{"formula": "magnesium palladium oxide (Mg6PdO8)", "sg": "Fm-3m", "case": "temperature: 300", "xc": "Boltzmann equation in the hybrid HSE06", "mean lattice thermal conductivity in HSE06 at 300 K [W/(m K)]": 15.5, "lattice thermal conductivity in its worst direction at 300 K by the Boltzmann equation in HSE06 [W/(m K)]": 15.53, "ratio of the best direction's lattice thermal conductivity to the worst's at 300 K by the Boltzmann equation in HSE06": 1.00, "mean width of the phonons, as a share of their frequency, at 300 K by the Boltzmann equation in HSE06 [%]": 1.00, "share of the lattice thermal conductivity that is tunnelling between modes at 300 K by the Boltzmann equation in HSE06 [%]": 4.08}
{"formula": "Bi2GeSe4", "sg": "R-3m", "xc": "r2SCAN+D4", "volume [Å³/atom]": 27}
{"formula": "intermetallic Ti4Nb3Al", "sg": "Im-3m", "xc": "r²SCAN", "volume [Å³/atom]": 17}
{"formula": "ruthenium silicide (RuSi)", "sg": "F-43m", "xc": "HSE", "calculated band gap [eV]": 0.5, "experiment": "RuSi (P213): band gap = 0.31 eV (activated resistivity)"}
{"formula": "NOF (011)", "sg": "Pnma", "xc": "r2SCAN+rVV10", "surface energy [J/m2]": 0.2}
{"formula": "CrB", "sg": "Cmcm", "xc": "GGA-PBEsol", "volume [Å³/atom]": 8, "experiment": "volume = 8.50 Å³/atom (diffraction)"}
{"formula": "SiC", "sg": "P-3m1", "xc": "DD-RSH-CAM", "calculated excess of the least direct gap over the band gap by DD-RSH-CAM [eV]": 1.63}
{"formula": "Tl2AgGa3Al4S12", "sg": "P1", "xc": "Boltzmann equation in r2SCAN", "share of the lattice thermal conductivity that is tunnelling between modes in r2SCAN at 300 K [%]": 22, "ratio of the best direction's lattice thermal conductivity to the worst's at 300 K by the Boltzmann equation in r2SCAN": 2.96, "lattice thermal conductivity in its worst direction at 300 K by the Boltzmann equation in r2SCAN [W/(m K)]": 0.47, "mean width of the phonons, as a share of their frequency, in r2SCAN at 300 K [%]": 2.3, "mean lattice thermal conductivity at 300 K by the Boltzmann equation in r2SCAN [W/(m K)]": 0.82}